First-principles data

## MoS3 (Pnma), +1.2% biaxial strain in the (001) plane
r2SCAN+rVV10 results
V/N: 24.8 Å^3/atom

## Pt4S3SeTe4 (P3m1)
r2SCAN+rVV10 results
V/N: 22.3 Å^3/atom

## hexagonal ZrO (P-62m)
HSE12s results
calculated band gap: 0.00 eV

## Sr2V2O5 (Pmmm)
optPBE-vdW results
D(E) averaged from about 0.2 eV below to about 0.2 eV above E_F: 0.462 states/eV per atom
spin polarization around the Fermi energy: 9.14 %
largest atomic spin magnetic moment: 1.028 μB

## Mn2GeSe4 (I-42m), -0.8% uniaxial strain along [001]
DFT-PBEsol results
V/N: 24.0 Å^3/atom
experiment: unstrained Mn2GeSe4 (Pnma): volume 23.35 Å³/atom (diffraction)

## Sc2AuTl (#123)
DFT-PBEsol results
remark: without LO-TO splitting
maximum zone-center phonon frequency (no LO-TO splitting): 225 cm^-1

## Br (bromine) (#64)
DFT (LDA) results
calculated band gap: 1.07 eV

## Nb3V5Ag (#44)
PET-OMat-S (machine-learned potential) results
formation energy: 0.13 eV atom⁻¹